DFT results

BaBiTe$_{2}$F in C2/m by r²SCAN-L (remark: doubtful: it includes the strain energy of another functional's geometry) -> formation energy -1.73 eV per atom
Na2O in Fd-3m by WC -> volume 40.6 Å³ per atom [experiment: Na2O (Fm-3m): volume 14.25 Å³/atom (diffraction)]
Ag$_{2}$Zn$_{2}$AlGaTe$_{6}$ in P1 by r²SCAN+D4 -> volume 29.6 Å³ per atom
L12-ordered CoPt$_{3}$, -0.5% axial strain in the [001] direction by MEAM (force field) -> volume 14.3 Å³ per atom [experiment: unstrained CoPt3 (Pm-3m): volume 14.06 Å³/atom (diffraction)]
RaMgAsH in P3m1 by DFT-r2SCAN -> formation energy -0.92 eV per atom
U$_{2}$Co$_{3}$Si in P6$_{3}$/mmc, +3.6% isotropic strain within the (0001) plane by DFT-PBEsol -> volume 14.2 Å³ per atom
RbSbTe2 in R3m by vdW-DF2 -> formation energy -0.60 eV per atom
tin ditelluride in P$\bar{3}$m1 by PET-OMAD-S (machine-learned potential) -> volume 29.9 Å³ per atom
HfWSe$_{4}$ in P2/m by vdW-DF-cx -> density of states within about 0.2 eV of the Fermi level 0.534 states/eV per atom
Y3Pd2Al in P4/mmm by DFT-r2SCAN -> volume 22.2 Å³ per atom
MgPbSeTe in Pmm2 by PET-MAD-S 1.6 (machine-learned potential) -> shear modulus (Hill average) 17.45 GPa, Young's modulus (Hill average) 44.44 GPa, Poisson's ratio (Hill average) 0.274, longitudinal speed of sound in a polycrystal 3.089 km/s, transverse speed of sound in a polycrystal 1.725 km/s, elastic Debye temperature 182.0 K
RbBrF in I4/mmm by DFT-PBEsol -> hole mass (harmonic mean over directions) 2.084 m_e, shear modulus (Hill average) 8.55 GPa, Young's modulus (Hill average) 22.64 GPa, elastic constant C11 31.36 GPa, elastic constant C12 12.59 GPa
CdHg3Zn3Se7 in R3m by PET-MAD-S 1.6 (machine-learned potential) (remark: without LO-TO splitting) -> highest zone-center phonon frequency 226 cm⁻¹
Fe$_{3}$CoPd$_{4}$ in C2/m by EAM (force field) (remark: without LO-TO splitting) -> highest zone-center phonon frequency 248 cm⁻¹
GaAl$_{2}$BSb$_{4}$ in Imm2 by mTASK -> density of states within about 0.2 eV of the Fermi level 0.345 states/eV per atom
SRO in I4/mcm, +1.2% isotropic strain within the (100) plane by vdW-DF-C09 -> net magnetic moment 0.32 μB per atom [experiment: unstrained SrRuO3 (orthorhombic perovskite, Pnma): saturation moment per atom 0.28 μB]
Y$_{3}$CoInS$_{7}$ in P6$_{3}$ by SevenNet-0 (machine-learned potential) -> formation energy -1.41 eV per atom
Lu$_{3}$Rh$_{2}$Pt in P4/mmm by DFT-PBEsol -> bulk modulus 137 GPa
Mg$_{2}$HfZrN$_{4}$ in P2/m by DFT-PBEsol (remark: without LO-TO splitting) -> highest zone-center phonon frequency 647 cm⁻¹
Sn$_{2}$S$_{3}$Se in P$\bar{1}$ by r²SCAN+D3(BJ) -> longest distance from Se to its first shell of neighbours 2.686 Å
Mg$_{4}$MnCd$_{3}$S$_{4}$Te$_{4}$ in Cm, +4.5% axial strain in the [010] direction by TASK -> net magnetic moment 0.31 μB per atom
BeHg$_{4}$Se$_{3}$S$_{2}$ in Imm2, pressurized to 4 GPa by DFT-HSE06 -> calculated band gap 0.43 eV
PbMnWO$_{6}$ in P312, in the BaMnWO$_{6}$ lattice by MACE-MPA-0 (machine-learned potential) -> elastic constant C44 15.29 GPa, Poisson's ratio (Hill average) 0.290, longitudinal speed of sound in a polycrystal 4.032 km/s, transverse speed of sound in a polycrystal 2.193 km/s, elastic Debye temperature 293.2 K
SbBPAs in R3m by BEEF-vdW -> density of states within about 0.2 eV of the Fermi level 0.239 states/eV per atom, mean Fermi velocity 12.33 10⁵ m/s